Computed values

HSE06@PBE predicts that aluminum tantalate (space group P2/c) has a theoretical E_g (direct) of 5.758 eV. PBE gives a neutral S vacancy in Ti2SeS (space group Imm2) (32-atom cell) an average outward breathing displacement of the defect's nearest neighbours of 0.044 Å and a largest displacement of a host atom of 0.063 Å. HSE06@PBE gives the (001) yttrium niobate surface (space group P2/c) (t_film = 5.3 Å) a theoretical E_g (direct) of 5.966 eV. Experimentally, bulk YNbO4 (monoclinic fergusonite, C2/c) has a band gap of 4.55 eV (powder, UV-vis diffuse reflectance). r²SCAN gives the (110) ZrTi2N3 surface (space group I4/mmm) (t_film = 6.5 Å) a vacuum work function of 2.42 eV. PBEsol predicts that a Sn_Ga center in ordered Ga0.4Al0.6P (space group Cm) (1-in-6 replacement) has a theoretical maximum gap around the Fermi energy of 1.398 eV and a theoretical gap between the highest occupied and lowest unoccupied levels of 0.000 eV. PET-OMat-S (machine-learned potential) gives TaNb3AsP3 (space group Cm) a volume per atom of 16.5 A^3/atom. r2SCAN+rVV10 gives NbWSe2Te2 (space group P-6m2) a formation energy from the elements of -0.49 eV/atom. HSE06 gives YAlN2 (space group P3m1) a theoretical energy gap of 2.84 eV. vdW-DF-cx gives an Al_Sn center (next to 3 Ge and 1 Sn) in Sn3Ge2Si (space group P3m1) (1-in-12 replacement) (remark: doubtful: it includes the strain energy of another functional's geometry) a substitution energy of 0.09 eV. rev-vdW-DF2 gives TaNbMo2Se8 (space group Pmm2) a density of electronic states g(E) within roughly 0.4 eV on either side of the Fermi level of 0.379 states/eV per atom. TPSS predicts that a V_Si^0 center (site 1 of 4) in PbGeSi4 (space group P3m1) (24-atom simulation cell) has a density of electronic states g(E) within roughly 0.4 eV on either side of the Fermi level of 0.249 states/eV per atom. PBE+D3(BJ) predicts that Pt3Te2 (space group I4/mmm) has a second-order elastic constant C33 of 79.62 GPa and a second-order elastic constant C44 of 3.53 GPa. WC predicts that a Se_S center in cubic zirconium oxysulfide (1-in-8 replacement) (remark: doubtful: it includes the strain energy of another functional's geometry) has a substitution energy of 0.58 eV. PBEsol gives the (0001) surface of ilmenite-type LiNbO3 (space group R-3) (9.4 Å film) a theoretical E_g (direct) of 4.047 eV. Experimentally, bulk LiNbO3 (R3c) has a smallest direct gap of 4.3 eV (single crystal, 298 K, direct transition). PBEsol predicts that a (110) film of NiW (about 9 Å thick, with Mn for the outermost W) has a mean nearest-neighbour (NN) spacing of 2.521 Å, a thickness between the outermost atoms of 7.358 Å and a distance from a substituent to the closest unsubstituted atom of the slab of 2.597 Å. PBEsol gives Ru substituting for Co in CoPtCu (space group P3m1) (11.1% Ru) a density of electronic states g(E) within roughly 0.4 eV on either side of the Fermi level of 1.016 states/eV per atom, a spin polarization around the Fermi energy of -50.40 %, a net spin magnetisation per cell of 16.42 μB and a maximum site-projected spin moment of 1.763 μB. PBE predicts that an Al_Zn center in MnZnS2 (space group Cm) (1-in-8 replacement) has a cell parameter a of 6.597 Å, a unit-cell edge length b of 3.863 Å, a c-axis length of 6.790 Å, a mean dopant-site bond length (CN = 4) of 2.297 Å and a relative change in mean atomic volume of -0.616 %. PET-MAD-S 1.6 (machine-learned potential) predicts that ordered PtGe0.5Si0.5 (space group P2_1) (remark: doubtful) has a minimum optical phonon frequency ω_min at the Γ point (imaginary modes negative) of 47.85 cm⁻¹. PBE+rVV10L predicts that an atomically thin sheet of antimony selenide (space group Pnma) (number of layers: 2) has an ionisation energy of 4.99 eV. Experimentally, Sb2Se3 (orthorhombic, Pbnm setting, Pnma) has an ionisation energy of 5.13 eV ((100) face, XPS valence band edge and secondary electron cut-off). MS2 predicts that a Ga_Sn center in tin monoxide (space group Pmmn) (25% Ga doping, -1.6% biaxial strain in the (100) plane) has a density of electronic states g(E) within roughly 0.4 eV on either side of the Fermi level of 0.176 states/eV per atom. PBE gives a V_Ga^0 center in Sc2InGaO6 (space group R3) (40 atoms per supercell, pure elements as reference) (remark: doubtful: it includes the strain energy of another functional's geometry) a defect formation enthalpy ΔH_f of 9.00 eV. PBEsol predicts that a B_C center (site 1 of 4) in HfTa4NbC6 (space group P2/m) (1-in-12 replacement) has a cell parameter a of 5.486 Å, a unit-cell edge length b of 3.169 Å, a c-axis length of 7.747 Å, a mean dopant-site bond length (CN = 6) of 2.252 Å and a relative change in mean atomic volume of 0.669 %. HSE06 gives an O_i^0 center in rhombohedral boron nitride (50-atom simulation cell) a theoretical maximum gap around the Fermi energy of 4.808 eV and a theoretical gap between the highest occupied and lowest unoccupied levels of 4.808 eV. When undoped BN (3-layer polytype, R3m) is measured, the optical gap is 5.95 eV (8 K, micro-photoluminescence). BLYP+D3(BJ) gives the (11-20) BeSnAs2 surface (space group R3m) (t_film = 6.0 Å) a theoretical E_g (direct) of 0.415 eV.